With PET-OMat-S (machine-learned potential), we obtain for rhombohedral vanadium gold carbide V2AuC [R-3m, rhombohedral] (remark: without LO-TO splitting) a highest zone-center phonon frequency of 704 cm-1.
Calculations on triclinic LiNa5Cl3Br3 [P1, triclinic] with r2SCAN+rVV10 yield a computed band gap of 4.87 eV.
With HSE, we obtain for tetragonal AlN (aluminum nitride) [P42/mnm, tetragonal] a formation energy of -1.48 eV/atom. In experiments on AlN (P63mc), the formation enthalpy is -318 kJ/mol (298.15 K).
Calculations on monoclinic tungsten aluminum oxide WAlO4 [C2/m, monoclinic] (biaxially strained by +0.5% in the (010) plane) with HSE yield a computed smallest direct gap of 2.381 eV, an energy relative to the unstrained cell of 0.807 meV/atom and a mean in-plane stress, positive in tension of 2.613 GPa.
With mBJ, we obtain for monoclinic Al2La2SeS3 [Pm, monoclinic] (remark: doubtful) a hole mass (harmonic mean over directions) of 1.064 m_e.
Calculations on monoclinic cesium rubidium indium fluoride Cs2RbInF4 [P2/m, monoclinic] with PET-MAD-S 1.6+D3(BJ) (machine-learned potential) yield a bulk modulus of 31 GPa.
With MEAM (force field), we obtain for L11 CuPt [R-3m, rhombohedral] (at 6 GPa) (remark: without LO-TO splitting) a highest zone-center phonon frequency of 190 cm-1.
Calculations on monoclinic TaAl5 intermetallic [Cm, monoclinic] with r²SCAN yield a formation energy of -0.13 eV/atom.
With rVV10, we obtain for tetragonal CuFeSe2 (copper iron selenide) [P-4m2, tetragonal] (remark: not the ground state) a volume of 20.6 Å³/atom. In the lab, CuFeSe2 (P-42c) shows a volume of 21.12 Å³/atom (diffraction).
Calculations on orthorhombic iron disulfide (biaxially strained by +1.5% in the (001) plane) with HSEsol yield a computed smallest direct gap of 2.929 eV.
Calculations on In5As2Sb3 [Imm2] (-4.5% biaxial strain in the (001) plane) with DFT-LDA yield a computed band gap of 0.00 eV. Experiment gives unstrained InAs0.4Sb0.6 (alloy, F-43m) an optical gap of 0.1 eV (298 K, approximate composition of gap minimum; may be raised by Moss-Burstein shift, optical absorption).
With r²SCAN, we obtain for orthorhombic Pb5Se4Te [Immm, orthorhombic] a formation energy of -0.64 eV/atom.